DFT results

Cd(OH)2·H2O [Cm] was studied in r²SCAN+D4, where its volume equals 8.8 Å³ per atom.

Within HSE06, TlBiF6 [Fm-3m] is found to have a net magnetic moment of 0.00 μB per atom.

Within r²SCAN+rVV10, CsTl2I2Cl [I4/mmm] is found to have a net magnetic moment of 0.00 μB per atom.

Within r²SCAN+U, Ni3MnO5 [C2/m] is found to have a density of 5.85 g/cm³ and an energy above competing phases of 98 meV/atom.

NaMnCl3 [P-6c2] was studied in r²SCAN+U, where its largest atomic moment equals 4.51 μB, its magnetisation equals 0.00 T and its lead of parallel spins over the best other order equals -14.2 meV per magnetic atom.

LiAg2VO4 [Pc] was studied in r2SCAN, where its formation energy equals -1.68 eV per atom.

Within r2SCAN, CaC2 [Pnma] is found to have a formation energy of -0.13 eV per atom. In the lab, CaC2 (C11, I4/mmm) shows a formation enthalpy of -59.8 kJ/mol (298 K).

Within r²SCAN+U, Cu4VCl7 [F-43m] is found to have a largest atomic moment of 2.42 μB, a magnetisation of 0.08 T, a size of the spin polarisation at Fermi level of 100 % and a lead of parallel spins over the best other order of 40 meV per magnetic atom.

Within PBE, Ta2WC [P63/mmc] is found to have a volume of 14.7 Å³ per atom.

K3U4O13 [Cmcm] was studied in r²SCAN+U, where its largest atomic moment equals 0.88 μB, its magnetisation equals 0.04 T and its lead of parallel spins over the best other order equals 372 meV per magnetic atom.

Within r²SCAN+rVV10, KPdI4 [Pmmm] is found to have a volume of 42.9 Å³ per atom.

Within r²SCAN+D4, NbI2Cl [C2/m] is found to have a volume of 31.7 Å³ per atom.

MnCr2SeS3 [Cm] was studied in r2SCAN, where its density equals 4.25 g/cm³, its energy above competing phases equals 50 meV/atom and its cohesive energy equals 4.09 eV/atom.

LiFeAlH6 [F-43m] was studied in r2SCAN, where its calculated band gap equals 2.61 eV.

Li4CuAlSe4 [P-1] was studied in r²SCAN+rVV10, where its net magnetic moment equals 0.00 μB per atom.

Co2ReSn [Fm-3m] was studied in r2SCAN, where its net magnetic moment equals 1.25 μB per atom.

LiBC2N4 [Pc] was studied in r2SCAN, where its density equals 3.34 g/cm³, its energy above competing phases equals 408 meV/atom and its cohesive energy equals 5.45 eV/atom.

Within r²SCAN+U, AlCr2VO6 [R3] is found to have a bulk modulus of 236 GPa.

Within r2SCAN, LuFe2SiC [Cmcm] is found to have a formation energy of -0.45 eV per atom.

Lu4Ge2O [I4/mmm] was studied in r2SCAN, where its density equals 9.89 g/cm³, its cohesive energy equals 5.38 eV/atom and its states at Fermi level equals 0.397 per eV per atom.

Within r2SCAN, BaSrZr2O6 [P4/mmm] is found to have a formation energy of -3.57 eV per atom.

Within PBE, Ti2VN3 [Immm] is found to have a density of 5.61 g/cm³, an energy above competing phases of 62 meV/atom, a cohesive energy of 6.77 eV/atom and a states at Fermi level of 0.51 per eV per atom.

Within HSE06, chalcopyrite AgAlS2 is found to have a calculated least direct gap of 3.16 eV. In experiments on it, the band gap is 3.13 eV (single crystal, room-temperature gap).

Lu2TeO6 [P212121] was studied in r2SCAN, where its calculated least direct gap equals 3.96 eV.